| Crystal | Space group | Theory | Shear elastic modulus [GPa] | Elastic modulus [GPa] | observed |
|---|---|---|---|---|---|
| NiCd₄Zn₃Sn₈Sb₁₆ | I4̄ | r2SCAN+rVV10 | 19 | 51 | - |
| Sc3ZnGa2 | Cmcm | r2SCAN meta-GGA | 52 | 128 | - |
| Zr2TcTl | Fm-3m | r2SCAN meta-GGA | 29 | 82 | - |
| CaZnBi2 | P4/nmm | r2SCAN meta-GGA | 18 | 47 | - |
| LuNi₂Ge₂ | I4/mmm | r2SCAN meta-GGA | 51 | 135 | - |
| ScNi₄As₂ | P4₂/mnm | r2SCAN meta-GGA | 66 | 174 | - |
| BaZn(CN₂)₂ | Pbca | r2SCAN meta-GGA | 21 | 54 | - |
| Ba₅SnIr₄O₁₈ | P1 | r2SCAN meta-GGA | 24 | 64 | - |
| MgSc₇Cr₈Te₈O₄₈ | P1̄ | r2SCAN+U | 91 | 231 | - |
| Sr2ScSbO6 | P21/c | r2SCAN meta-GGA | 88 | 224 | - |
| SmCu₂Ga₂ | I4/mmm | r2SCAN meta-GGA | 39 | 103 | - |
| Li₁₆Mn₇SiTe₈O₄₈ | R3 | r2SCAN+U | 120 | 289 | - |
| CaHf15O31 | P1 | r2SCAN meta-GGA | 103 | 266 | - |
| pyrite-type platinum diphosphide | - | r2SCAN meta-GGA | 133 | 324 | - |
| Ti₄N | C2/m | r2SCAN meta-GGA | 91 | 227 | - |
| Mg₄PdGa₃ | Pmm2 | r2SCAN meta-GGA | 26 | 68 | - |
| Ni3Al15Ge4 | Im-3m | r2SCAN meta-GGA | 58 | 141 | - |
| BaMg₂Pt | Cmcm | r2SCAN+rVV10 | 22 | 55 | - |
| W₃B₂ | Cmmm | r2SCAN meta-GGA | 204 | 513 | - |
| Ca₂LaSnN | P4/mmm | r2SCAN+rVV10 | 54 | 128 | - |
| Ni₃Cu₄Zn | P4/mmm | r2SCAN meta-GGA | 64 | 172 | - |
| LuRh₃C | Pm3̄m | r2SCAN+rVV10 | 94 | 249 | - |
| Zr₆C₂N | P3̄m1 | r2SCAN meta-GGA | 53 | 141 | - |
| zinc-blende boron monophosphide | F4̄3m | r2SCAN+rVV10 | 174 | 390 | shear modulus = 157 GPa (polycrystal, derived from nanoindentation modulus and X-ray bulk modulus), Young's modulus = 324 GPa |
| beta-thulium pyrosilicate | - | r2SCAN meta-GGA | 70 | 183 | - |
| LaGaTe2 | P21/m | r2SCAN+rVV10 | 33 | 81 | - |
| Li₂Mn₂C₁₂O₁₂·2H₂O | P2₁/c | r2SCAN meta-GGA | 18 | 47 | - |
| Mn₃Pd₅Sn₂ | R3̄m | r2SCAN meta-GGA | 32 | 90 | - |
| CaCuIn4 | Cmcm | r2SCAN meta-GGA | 26 | 68 | - |
| PrIr₃B₂ | P6/mmm | r2SCAN+rVV10 | 141 | 359 | - |
| Cu3AsSe3S | Cm | r2SCAN meta-GGA | 28 | 75 | - |
| NdCo₂B₂ | I4/mmm | r2SCAN meta-GGA | 99 | 243 | - |